According to r²SCANh, TiSi2-type RuAl2 has a calculated energy gap of 0.6 eV. When it is measured, the band gap is 0.3 eV (polycrystal, 95% dense, Arrhenius fit of resistivity above 500 K).
At the DFT-PBEsol level, tetragonal LaTi2NiPd (I4mm) shows a wavenumber of the lowest-lying optical phonon at the Brillouin zone centre (negative if imaginary) of 109.5 cm^-1.
At the DFT-r2SCAN level, CsRb3H4Se4 (P1) shows a m_h* (harmonic average over directions) of 0.989 m₀, a shear modulus (VRH average) of 4.61 GPa, a VRH-averaged elastic modulus E of 12.19 GPa, a highest phonon frequency at q = 0 for the cell used in the calculation of 2367 cm^-1, a ΔH_mix relative to CsHSe (P-1) and RbHSe (P-1) of 4.478 meV atom⁻¹ and a Hill-averaged Poisson ratio of 0.321.
At the SCAN+rVV10 level, Ta3In (Cmmm) shows a density of states N(E) averaged over approximately E_F ± 0.2 eV of 0.879 states/eV per atom, a Fermi-surface average of v_F of 4.300 10⁵ m/s and an energy relative to the P4/mmm phase of 55.54 meV atom⁻¹.